Calculated properties

PET-OMat-S (machine-learned potential) predicts that SrLa2Ag (P4mm) has a shear modulus (Hill average) of 13.27 GPa, a Young's modulus (Hill average) of 33.12 GPa, an elastic constant C11 of 41.69 GPa, an elastic constant C12 of 9.82 GPa, an elastic constant C13 of 15.98 GPa and an elastic constant C33 of 30.77 GPa.
r²SCAN gives Al4V3 (Immm, orthorhombic) (remark: without LO-TO splitting) a top optical phonon of 430 cm⁻¹.
r2SCAN-L predicts that Cu3Ti (Fm-3m, cubic) has a calculated band gap of 0.00 eV.
r²SCAN gives SSn4Sr2Te5 (C2/m, monoclinic) a mean distance from Te to its 6 nearest neighbours of 3.239 Å and a mean distance from S to its 6 nearest neighbours of 3.056 Å.
HSE06 predicts that AgBaSn (P4/nmm, tetragonal) has a bulk modulus of 34 GPa.
HSE06+D3(BJ) gives Hf2PtSSe3Te2 (Cm, monoclinic) a calculated smallest direct gap of 0.940 eV.
PBEsol predicts that PrFe2SiGe (Cmcm) has a net moment of 0.32 μB per atom.
PBEsol predicts that YTeH (P-6m2) (remark: without LO-TO splitting) has a top optical phonon of 908 cm⁻¹.
r²SCAN gives CoTi3 (Immm, orthorhombic) (remark: without LO-TO splitting) a top optical phonon of 310 cm⁻¹.
PET-OMat-S+D3(BJ) (machine-learned potential) predicts that CsPZn (P63/mmc, hexagonal) has an energy of formation of -0.39 eV per atom.
HSE06+D3 predicts that ε-indium monoselenide (P-6m2, hexagonal) (-3% uniaxial strain along [0001], other dimensions held) has a calculated smallest direct gap of 1.026 eV. Experiment gives unstrained InSe (P-6m2) a band gap of 1.31 eV (4 K, near-band-edge photoluminescence peak).
PBEsol gives Na2O2Zn (Ibam, orthorhombic) (remark: doubtful) a hole mass (harmonic mean over directions) of 1.341 m_e.
vdW-DF gives IrLa4Ru (Cmmm, orthorhombic) a density of states within about 0.2 eV of the Fermi level of 0.680 states/eV per atom.
r2SCAN+D3(BJ) gives BiIn3S2Te4 (R3m, rhombohedral) a density of states within about 0.2 eV of the Fermi level of 0.136 states/eV per atom.
PBEsol predicts that GaHf3Ni2 (P4/mmm, tetragonal) has an energy of formation of -0.42 eV per atom.
r²SCAN predicts that Al3InP4 (P3m1, trigonal) (+4.5% shear strain between [0001] and [1-100]) has an energy relative to the unstrained cell of 5.033 meV/atom and a shear stress of 1.644 GPa.
PET-MAD-S 1.6 (machine-learned potential) predicts that C3N6Y2 (C2/m, monoclinic) has an energy of formation of -1.00 eV per atom.
EAM (force field) predicts that TiPdNiAu (I-4m2) has a shear modulus (Hill average) of 34.56 GPa, a Young's modulus (Hill average) of 95.62 GPa, an elastic constant C11 of 159.8 GPa, an elastic constant C12 of 126.5 GPa, an elastic constant C13 of 126.0 GPa and an elastic constant C33 of 154.2 GPa.
r²SCAN predicts that CuSSb (Pnma, orthorhombic) has a density of 5.351 g/cm³, a mean distance to the nearest neighbour of 2.349 Å, a lattice constant a of 11.96 Å, a lattice constant b of 4.003 Å, a lattice constant c of 5.635 Å and a mean distance from the S site to its 4 nearest neighbours of 2.351 Å.
HSE06 gives Ga2Hf (P6/mmm, hexagonal) a calculated band gap of 0.00 eV.
r²SCAN gives zinc indium selenide (Fd-3m, cubic) a volume of 24.9 Å³ per atom. As measured, ZnIn2Se4 (I-4) has a volume of 26.60 Å³/atom (diffraction).
PBEsol+SOC gives Cu3ZnO4 (P-43m) a density of states within about 0.4 eV of the Fermi level of 0.936 states/eV per atom.
HSE06 gives NbV4Zr (F-43m, cubic) (+0.5% uniaxial strain along [111]) a density of states within about 0.2 eV of the Fermi level of 1.434 states/eV per atom, an energy relative to the unstrained cell of -0.168 meV/atom and a uniaxial stress, positive in tension of -0.579 GPa.
LDA gives Mg3O4Zn (P-43m, cubic) a calculated band gap of 2.84 eV.
r²SCAN gives CGaTaTi (P-3m1, trigonal) (+3% biaxial strain in the (0001) plane, other dimensions held) a density of states within about 0.2 eV of the Fermi level of 0.320 states/eV per atom, an energy relative to the unstrained cell of 31.74 meV/atom and a mean in-plane stress, positive in tension of 11.39 GPa.
SevenNet-l3i5 (machine-learned potential) predicts that CuAl2-type NiTa2 (+2% biaxial strain in the (100) plane) has a lowest optical phonon at the zone centre (negative if imaginary) of 79.76 cm⁻¹.
MACE-MPA-0 (machine-learned potential) predicts that Co4Cu4MnNiPt2 (I4/mmm, tetragonal) has a shear modulus (Hill average) of 80.82 GPa, a Young's modulus (Hill average) of 208.5 GPa, a highest zone-centre vibration of the computed cell of 241.4 cm⁻¹, an energy of mixing from Cu2Co2PtNi and Cu2Co2PtMn in the P4/mmm structure of -39.71 meV/atom, a Poisson's ratio (Hill average) of 0.290 and a longitudinal speed of sound in a polycrystal of 5.000 km/s.
HSE06 gives AgPtY2 (Amm2, orthorhombic) an energy of formation of -0.86 eV per atom.
HSE06 predicts that B3 beryllium telluride (-2.25% uniaxial strain along [110]) (remark: without LO-TO splitting) has a top optical phonon of 490 cm⁻¹. Experiment gives BeTe (F-43m) a highest zone-centre phonon of 461 cm⁻¹ (film, Raman scattering).
optPBE-vdW gives CaCdGe (P4/nmm, tetragonal) a volume of 24.4 Å³ per atom.
PBEsol predicts that GeSnSSe (R-3m) has an elastic constant C44 of 60.56 GPa, a Poisson's ratio (Hill average) of 0.242, a longitudinal speed of sound in a polycrystal of 4.556 km/s, a transverse speed of sound in a polycrystal of 2.658 km/s and an elastic Debye temperature of 310.8 K.
rSCAN predicts that GeIrTa (P-6m2, hexagonal) (remark: doubtful) has a mean Fermi velocity of 4.962 10⁵ m/s.